Compound  Symmetry  Theory  Remark  Formation energy per atom [eV atom⁻¹]  experiment
NaCa3Bi2H  Immm  mBEEF  doubtful: it includes the strain energy of another functional's geometry  -0.80  -
Al4N3P  Pm  r2SCAN meta-GGA  -  -1.20  -
orthorhombic Zn6Cu5Pt  Immm  HSE06 hybrid DFT  doubtful: it includes the strain energy of another functional's geometry  -0.21  -
rhombohedral Ga7Te10  R32  DFT-LDA  doubtful: it includes the strain energy of another functional's geometry  -0.26  formation enthalpy -958 kJ/mol (relying on a tabulated enthalpy of Ga₂Te₃, at 298 K, by the electromotive force method)
La3PdGa3Ge2  P-62m  AM05  doubtful: it includes the strain energy of another functional's geometry  -0.78  -
monoclinic AgCoY4  C2/c  DFT (PBEsol)  -  -0.18  -
orthorhombic LaSrNSe  Pca21  PET-OMat-S (machine-learned potential)  -  -1.62  -
AlGa2Si3P3  Cm  BEEF-vdW  -  -0.30  -
tetragonal Cr4Mo2NbZrC4  I4mm  HSE06 hybrid DFT  -  0.12  -
trigonal NaCsPH  P3m1  PBEsol+D3  doubtful: it includes the strain energy of another functional's geometry  -0.36  -
monoclinic Tl3Cs2I5  C2/m  optB88-vdW  doubtful: it includes the strain energy of another functional's geometry  -1.41  -
Mg2AgGaSeS3  Cm  HSE06 hybrid DFT  -  -1.07  -
monoclinic PtTiZr2S8  P2/m  vdW-DF-cx  doubtful: it includes the strain energy of another functional's geometry  -1.28  -
tetragonal Al3Mo5  I4/mcm  PET-MAD-S 1.6 (machine-learned potential)  -  -0.17  -
Fe3CoPt4  P4/mmm  DFT (PBEsol)  -  -0.17  -
tetragonal SnPd5Se2  I4/mmm  HSE06+D3(BJ)  doubtful: it includes the strain energy of another functional's geometry  -0.53  -
rhombohedral InAu4Sc2Mg  R-3m  r2SCAN meta-GGA  -  -0.75  -
orthorhombic MoW2ZrSe8  Pmm2  r²SCAN+D3(BJ)  -  -0.78  -
monoclinic Ga6PSb4As  C2  HSE06 hybrid DFT  -  -0.30  -
tetragonal Ru3Nb5  P4/mmm  HSE06 hybrid DFT  doubtful: it includes the strain energy of another functional's geometry  -0.29  -
La2YIn3SeS5  Cm  HSE06 hybrid DFT  -  -1.55  -
Ca2Pt2Ge  Fdd2  r2SCAN meta-GGA  -  -1.02  -
Ca3Hg2AsP3  Cm  HSE06 hybrid DFT  -  -0.75  -
monoclinic Al2Ga3BAs6  C2  r2SCAN meta-GGA  -  -0.38  -